According to HSE06, As1 Zr2 in #139 (external pressure of 4 GPa) has a lowest optical phonon at the zone centre (negative if imaginary) of 98.02 cm⁻¹.
According to PBEsol, Ag2 Ru5 in #139 has a density of 11.97 g/cm³, a mean distance to the nearest neighbour of 2.637 Å, a lattice constant a of 2.694 Å, a lattice constant c of 27.57 Å and a mean distance from the Ru site to its first shell of neighbours of 2.749 Å.
According to optB86b-vdW, Ba1 Ge1 Mg2 Si1 Sr1 in #44 has a density of states within about 0.4 eV of the Fermi level of 0.156 states/eV per atom.
At the HSE06+D3 level, Al4 Cl4 S3 Se1 in #156 shows a volume of 24.6 Å³ per atom.
According to HSE06, Cr4 Mg1 Mn1 Se8 in #216 has a mean electron effective mass of 0.51 electron masses.
According to r2SCAN, W2Co6AlCu3 in I4mm (remark: doubtful) has a volume of 12.1 Å³ per atom.
According to r2SCAN, Al3 As2 P1 in #156 (uniaxially strained by -1% along [1-100]) has a mean transverse strain of 0.247 %.
At the PBEsol level, Ir1 Rb1 S2 in #160 (remark: without LO-TO splitting) shows a highest zone-center phonon frequency of 343 cm⁻¹.
According to RS-DDH, F2 H1 Na3 in #71 has a theoretical band gap of 8.36 eV.
At the PET-OMat-S (machine-learned potential) level, Cu3 Ga1 in #225 shows a volume of 12.6 Å³ per atom.
According to optPBE-vdW, Ba1 Br3 Cs1 in #62 has a theoretical smallest direct gap of 4.335 eV.
Experimentally, unstrained CuTe (Pmmn) has a volume of 22.45 Å³/atom (diffraction). According to r2SCAN+rVV10, vulcanite CuTe in Pmmn (+3% biaxial strain in the (001) plane) has a volume of 23.3 Å³ per atom.
According to PBEsol, Li2MgCdSb2 in P-4m2 (remark: without LO-TO splitting) has a highest zone-center phonon frequency of 322 cm⁻¹.
At the r2SCAN level, Al1 F4 In1 in #15 shows a formation energy of -3.18 eV per atom.
According to PBEsol, Al4 In1 Pt1 Y1 in #123 has a density of states within about 0.2 eV of the Fermi level of 0.380 states/eV per atom, a shear modulus (Hill average) of 52.38 GPa, a Young's modulus (Hill average) of 133.2 GPa, an elastic constant C11 of 198.1 GPa, an elastic constant C12 of 41.49 GPa and an elastic constant C13 of 53.67 GPa.
At the PET-MAD-S 1.6 (machine-learned potential) level, Hf1 N2 Zr1 in #59 shows a formation energy of -1.95 eV per atom.